Computed values

Compound; Symmetry; System; Method; Remark; Result; lab value
MgCu2SiSSe3; P1; P1 order with 67% unlike pairs; DFT-r2SCAN; -; energy relative to the Cm ordering with 67% unlike pairs 10.01 meV per atom; -
rhombohedral TaMoCo3Cu; #160; -; HSEsol; -; "density of states within about 0.2 eV of the Fermi energy 0.520 states/eV per atom; spin polarization P close to the Fermi level -12.60 %; largest local magnetic moment (spin contribution) 2.138 μ_B"; -
wurtzite-stannite CZGS; -; -; DFT-HSE06; -; calculated minimum direct band gap 1.844 eV; smallest direct gap = 2.38 eV (300 K, electrolyte electroreflectance)
Ti3PbO; Pm-3m; -; SevenNet-0 (machine-learned potential); -; "longitudinal wave velocity of the polycrystalline aggregate 5.563 km s⁻¹; polycrystalline transverse sound velocity 2.421 km s⁻¹; Debye characteristic temperature from elastic data 329.2 K"; -
TiSb3P; Pm; +3% uniaxial strain along [010]; DFT-PBEsol; -; "density of states within about 0.2 eV of the Fermi energy 0.733 states/eV per atom; energy difference ΔE with respect to the unstrained lattice 5.337 meV per atom; σ_uniaxial (tensile > 0) 1.687 GPa"; -
rhombohedral ZnAl4As4S; #160; (0001) in-plane biaxial strain of -1.2%; DFT-PBEsol; -; calculated minimum direct band gap 1.292 eV; -
monoclinic C2CuN2Se2; #12; -; PBEsol+DMFT; -; "largest local d moment surviving at long times in the paramagnet 0.050 μ_B; largest instantaneous d-electron local moment 0.419 μ_B; ratio of the quasiparticle effective mass to the band mass 1.018"; -
monoclinic RuWMoO8; #8; (100) in-plane biaxial strain of +1.5%; MACE-MPA-0 (machine-learned potential); -; "energy difference ΔE with respect to the unstrained lattice 7.004 meV per atom; ⟨σ∥⟩ (tension positive) 5.142 GPa"; -
orthorhombic Pt7Ni5; #25; (010) in-plane biaxial strain of +1%; PBEsol+DMFT; -; "largest local d moment surviving at long times in the paramagnet 0.534 μ_B; largest instantaneous d-electron local moment 1.058 μ_B; ratio of the quasiparticle effective mass to the band mass 1.816"; -
tetragonal potassium hexabromostannate (K2SnBr6); #87; -; DFT-r2SCAN; -; "absorption edge at α = 10 μm⁻¹ 2.918 eV; reflectance R at λ = 589 nm 12.24 %; index of refraction at 589 nm 2.076; optical extinction coefficient at a wavelength of 589 nm 0.006; index of refraction at 193 nm 2.155; optical extinction coefficient at a wavelength of 193 nm 0.583"; -
trigonal Mn3NbZn8; #156; -; DFT (LDA); doubtful: the result may owe much to the strain of another method's geometry; largest local magnetic moment (spin contribution) 3.682 μ_B; -
Ti4MnSe8; C2/m; -; PET-OMat-S (machine-learned potential); without LO-TO splitting; highest Γ-point phonon frequency 306 1/cm; -
monoclinic PtPd2Se6; #12; -; r2SCAN+SOC; -; density of states within about 0.2 eV of the Fermi energy 0.314 states/eV per atom; -
LaPdAuSn2; P4/nmm; -; DFT-r2SCAN; -; "lattice parameter a 4.663 Å; unit-cell parameter c 10.80 Å; mass per unit volume 9.611 g/cm3; ⟨dNN⟩ 2.823 Å; minimum first-shell coordination distance d_min of Pd 2.588 Å; d_max from Pd to its first coordination shell 2.675 Å"; -
triclinic CuAg3Zn2Si2S8; #1; +1% uniaxial deformation along [010]; DFT-HSE06; -; calculated bandgap 2.55 eV; -
Mg2SSe; P4/mmm; -; DFT-r2SCAN; -; "mass per unit volume 3.494 g/cm3; ⟨dNN⟩ 2.665 Å"; -